Simulation summary

formula, symmetry, system, functional, atomic volume [Å³ per atom], measured
orthorhombic Sb₂Se₃, -, -, vdW-DF3-opt2, 27.5, volume = 26.92 Å³/atom (diffraction)
Al4Te3S3, Cm, -, MACE-MPA-0 (machine-learned potential), 28.7, -
tetragonal Ta₄Mo₃, No. 107, -, PET-OMAD-S (machine-learned potential), 16.6, -
monoclinic RhFeP₂, No. 11, -, PET-OMat-S (machine-learned potential), 12.6, -
cubic Ta₃Ag, No. 223, -, r2SCAN, 17.8, -
rhombohedral Pb₄Sn₃Se₂Te₅, No. 160, (0001) in-plane biaxial strain of -2.25%, PET-OMat-S (machine-learned potential), 32.3, -
orthorhombic W₂Ru₅Al, No. 38, -, HSE12, 13.9, -
rhombohedral In₃Ga₃PAs₅, No. 146, -1% [0001] uniaxial strain, MACE-MPA-0 (machine-learned potential), 26.2, -